Calculated properties

Task: estimate the r²SCAN result for EuGa2Al2 (I4/mmm).
Answer: magnetic moment 1.4 μB per atom
In experiments on it, the saturation moment per atom is 1.4 μB (tetragonal ordered BaAl4-type, Al on 4d and Ga on 4e, single crystal, 1.8 K, magnetisation isotherms up to 7 T).